| Formula | Symmetry | System | Theory | Volume [Å³/atom] | experimental value |
|---|---|---|---|---|---|
| delafossite GaCuO2 | - | +1% biaxial strain in the (0001) plane | LDA | 10.7 | unstrained GaCuO2 (R-3m): volume 11.32 Å³/atom (diffraction) |
| LiIO3 | P63 | - | PBEsol+D3 | 12.3 | volume 13.44 Å³/atom (diffraction) |
| YSi2 | P6/mmm | - | PET-MAD-S 1.6 (machine-learned potential) | 19.2 | volume 17.71 Å³/atom (diffraction) |
| SrMoS4 | I41/a | - | PET-OMAD-S (machine-learned potential) | 24.8 | - |
| Cr3Si-type Mo3Si | - | - | r2SCAN | 14.6 | volume 14.64 Å³/atom (diffraction) |
| ReW | Pm-3m | - | optB86b-vdW | 15.4 | - |
| rock-salt SrTe | - | +2.4% biaxial strain in the (111) plane | PBEsol | 36.9 | - |
| rutile SnO2 | P4_2/mnm | +0.75% biaxial strain in the (001) plane | LDA | 11.8 | unstrained SnO2 (P42/mnm): volume 11.92 Å³/atom (diffraction) |
| TiTaC2 | P-6m2 | - | r2SCAN | 12.6 | - |
| WMoCAl | P3m1 | - | PBEsol | 12.9 | - |
| CaLi2GeO4 | I-42m | +3% biaxial strain in the (001) plane | PET-OMat-S (machine-learned potential) | 11.4 | unstrained CaLi2GeO4 (I-42m): volume 10.89 Å³/atom (diffraction) |
| AuGa2 | Fm-3m | +2.4% uniaxial strain along [001] | r2SCAN | 18.9 | unstrained AuGa2 (Fm-3m): volume 18.57 Å³/atom (diffraction) |
| WV3 | Fm-3m | - | PBEsol | 13.6 | - |
| rock-salt PbTe | Fm-3m | - | LDA | 32.2 | volume 33.90 Å³/atom (diffraction) |
| spinel Al2ZnSe4 | - | - | PBEsol | 21.0 | Al2ZnSe4 (I-4): volume 23.58 Å³/atom (diffraction) |
| CaC2 | I4/mmm | at 5 GPa | PBE | 14.9 | CaC2 (P-1) at ambient pressure: volume 16.32 Å³/atom (diffraction) |
| ordered Ta0.5Nb0.5C | P4/mmm | - | vdW-DF-cx | 11.1 | - |
| AuCu3-type In3Y | - | - | LDA | 23.0 | volume 24.33 Å³/atom (diffraction) |
| wurtzite ZnO | P6_3mc | +1% uniaxial strain along [0001] | Tersoff (force field) | 11.8 | unstrained ZnO (P63mc): volume 11.90 Å³/atom (293 K, diffraction) |
| ordered Mg0.5Zn0.5Se | R3m | - | PBEsol | 24.2 | - |
| rock-salt BaTe | Fm-3m | -2% biaxial strain in the (110) plane | LDA | 39.6 | unstrained BaTe (Fm-3m): volume 42.62 Å³/atom (diffraction) |
| rock-salt SrS | Fm-3m | at 8 GPa | PBEsol | 23.7 | SrS (Fm-3m) at ambient pressure: volume 27.27 Å³/atom (diffraction) |
| ordered In0.5Al0.5P | P3m1 | - | GFN1-xTB (tight binding) | 23.8 | - |
| Bi3La4Sb | Pm-3m | - | PET-OMAD-S (machine-learned potential) | 35.5 | - |